Computed values

Q: What does r2SCAN+D3(BJ) give for HfSeTe (C2/m, No. 12) (+1.5% (100) biaxial strain, out-of-plane dimension fixed)?
A: The E(ε) − E(0) is 4.588 meV atom⁻¹ and the mean in-plane normal stress in the tension-positive convention is 1.706 GPa.

Q: What does DFT (PBEsol) give for IrTiYZn (F-43m, No. 216) (at the lattice parameters of YScIrZn)?
A: The near-Fermi-level density of states (DOS, window half-width ≈ 0.2 eV) is 0.806 states/eV per atom, the mean magnitude of the group velocity on the Fermi surface is 2.664 10⁵ m/s, the Drude plasma energy ħω_p averaged over directions is 3.131 eV and the direction-averaged ρλ is 15.15 10⁻¹⁶ Ω m².

Task: estimate the DFT (r2SCAN) result for RhCu2 (C2/m) (remark: without LO-TO splitting).
Answer: highest Γ-point phonon frequency 256 cm-1

Task: estimate the DFT (PBEsol) result for NaCl-type InSb.
Answer: atomic volume 27.5 Å³ per atom
In the lab, InSb (F-43m) shows a volume of 34.12 Å³/atom (diffraction).

Q: What does MACE-MPA-0 (machine-learned potential) give for CuInO<sub>3</sub>Sr<sub>2</sub>Te (P4/nmm, No. 129)?
A: The atomic volume is 18.8 Å³ per atom.

Task: estimate the DFT (r2SCAN) result for wurtzite BeSe (P63mc).
Answer: lattice constant a 3.643 angstrom, c-axis length 6.010 angstrom, mass per unit volume 4.231 g cm⁻³, mean nearest-neighbour distance 2.236 angstrom, shortest Be–neighbor distance in the first coordination shell 2.236 angstrom and largest Be–ligand distance in the first coordination shell 2.246 angstrom
In the lab, BeSe (sphalerite, F-43m) shows a density of 4.315 g/cm³.

Task: estimate the DFT (LDA) result for BaO<sub>3</sub>Sr<sub>2</sub> (Immm, No. 71).
Answer: ΔE<sub>f</sub> -2.97 eV atom⁻¹

Q: What does hybrid DFT (HSE06) give for CsKS (R-3m, No. 166)?
A: The theoretical direct band gap is 3.248 eV.

Task: estimate the DD-r2SCANH result for LaNbO<sub>4</sub> (P2/c, No. 13) (at the lattice parameters of LuNbO<sub>4</sub>).
Answer: theoretical bandgap energy 5.85 eV
In experiments on unstrained LaNbO4 (monoclinic fergusonite, C2/c), the band gap is 4.35 eV (powder, UV-vis diffuse reflectance).

Task: estimate the DFT (PBEsol) result for AuZnZr<sub>2</sub> (I4/mmm, No. 139).
Answer: atomic volume 18.3 Å³ per atom

Task: estimate the DFT (PBEsol) result for IrRuSe<sub>6</sub>Sr (P312, No. 149).
Answer: ΔE<sub>f</sub> -0.48 eV atom⁻¹

Task: estimate the DFT (PBEsol) result for Mo<sub>2</sub>O<sub>8</sub>Zr (Pmn2<sub>1</sub>, No. 31) (-1.6% equibiaxial strain in (001)) (remark: without LO-TO splitting).
Answer: highest Γ-point phonon frequency 1004 cm-1